Computed values

Compound; Space group; System; expt.; Theory; Volume per atom [Å^3/atom]
CoAgCu; P3m1; -1.5% biaxial strain in the (0001) plane; -; EAM (force field); 13
PdIrSi; P-62m; -; -; PBE; 14
HfNi4Sn; F-43m; ε_biax = +2% in the (001) plane; -; PET-OMAD-S (machine-learned potential); 13
WMo2VSe8; P-6m2; -; -; PBE+D3(BJ); 20
AgInPCl; P3m1; -; -; revPBE; 29
AgMg; Pm-3m; -; volume = 18.00 Å³/atom (diffraction); MACE-MPA-0 (machine-learned potential); 18
Co4NiSi10; C2/m; ε_[001] = +0.8%, uniaxial; -; PBE; 13
SiO2; P6422; ε_biax = +1.5% in the (0001) plane; unstrained SiO2 (P6222): volume = 13.23 Å³/atom (diffraction); PET-OMat-S (machine-learned potential); 14
Pd3Ag; I4/mmm; -; -; r2SCAN; 15
InAlO3; R32; -1.5% biaxial strain in the (11-20) plane; -; MACE-MPA-0 (machine-learned potential); 11
Ru2NiAg; R-3m; -; -; PET-OMat-S (machine-learned potential); 14
B2 FeCo; Pm-3m; -; volume = 11.66 Å³/atom (diffraction); PBEsol; 11